Simulation summary

C6H14O5 [C2], pressurized to 4.5 GPa by mBEEF => computed band gap 7.02 eV
MoTa2Nb4 [C2/m], pressurized to 6 GPa by PBEsol => volume 16.7 Å³/atom
NbWMoS6 [P3m1], -1.5% uniaxial deformation along [11-20] by r2SCAN => density of states within about 0.2 eV of the Fermi level 0.285 states/eV per atom
Ag5Cu3 [I4mm], -3% uniaxial strain along [100], other dimensions held by HSE06 => density of states within about 0.2 eV of the Fermi level 0.212 states/eV per atom, energy relative to the unstrained cell 6.488 meV/atom, uniaxial stress, positive in tension -4.397 GPa
Sc5BiSe4 [Immm], (001)-plane biaxial strain: +0.5% by r2SCAN => volume 21.9 Å³/atom
Li2RhGa [F-43m], (001) biaxial strain, ε_∥ = +2.4%, ε_⊥ = 0 by PBEsol => mean distance to the nearest neighbour 2.616 Å, shortest distance from Li to its first shell of neighbours 2.616 Å, longest distance from Li to its first shell of neighbours 2.616 Å
CoCuBi [F-43m] by PBEsol+DMFT => computed band gap 0.00 eV
Pt2Mo-type VNi2, (001)-plane biaxial strain: +1.2% by HSE06 => computed band gap 0.00 eV
TiTa3 [Fm-3m] by EAM (force field) => bulk modulus 161 GPa
Co2PtAl4 [Imm2] by HSE06 => volume 13.2 Å³/atom
AgGaO2 [Pna21], -0.5% biaxial strain in the (100) plane by PBEsol => volume 13.4 Å³/atom; vs observed: unstrained AgGaO2 (Pna21): volume = 13.59 Å³/atom (293 K, diffraction)
InGaSSe [Pmn21], -2% biaxial strain in the (001) plane by HSE06@PBE => computed band gap 1.99 eV
NaAgBaFeV2O8 [P3m1], +2% biaxial strain in the (0001) plane by PBEsol => energy relative to the unstrained cell 6.034 meV/atom, mean in-plane stress, positive in tension 3.966 GPa
Mg5Zr4 [I4/mmm] by HSE06 => elastic constant C33 82.33 GPa, elastic constant C44 63.35 GPa, Poisson's ratio (Hill average) 0.249, longitudinal speed of sound in a polycrystal 5.287 km/s, transverse speed of sound in a polycrystal 3.057 km/s, elastic Debye temperature 356.5 K
C6Cl4O2 [P21/c], pressurized to 3 GPa by SevenNet-l3i5+D3(BJ) (machine-learned potential) => lowest optical phonon at the zone centre (negative if imaginary) 33.73 cm⁻¹
CaCrCoC2 [I-4m2] by PBEsol+SOC => net magnetic moment 0.13 μB/atom